First-principles data

formula; space group; system; functional; remark; result; measured
triclinic SnHgAg2TeSe3; No. 1; -; r²SCAN+rVV10; -; ΔHf -0.23 eV atom⁻¹; -
tetragonal ZnBeSi2As4; No. 82; Cu incorporated on the Zn sublattice; the study of a defect (r²SCAN, against HSE06's band edges); -; "mid-gap defect formation energy in the most favourable chemical-potential limit 0.01 eV; E_form (lowest-energy defect site, midgap EF, growth conditions favouring the defect) 0.01 eV"; -
hexagonal BeZrB; No. 194; (10-12) surface plane; r2SCAN; -; E_vac − EF 4.00 eV; -
orthorhombic InY2; No. 62; (102) surface plane; r2SCAN; -; surface energy per unit area 1.13 J/m²; -
rhombohedral Co6Fe; No. 148; (0001) surface plane; r2SCAN; -; r2SCAN energy change on adsorption of N2 without dissociation -0.35 eV; -
Heusler InZrPd2; -; -; PBEsol; -; magnetic moment per atom 0.00 μB per atom; -
L12 Cu3Pd; No. 221; -; r2SCAN; -; volume 12.4 Å³ per atom; volume = 12.56 Å³/atom (diffraction)
orthorhombic PdLaKO3; No. 71; -; r2SCAN; without LO-TO splitting; highest Γ-point phonon frequency 610 cm-1; -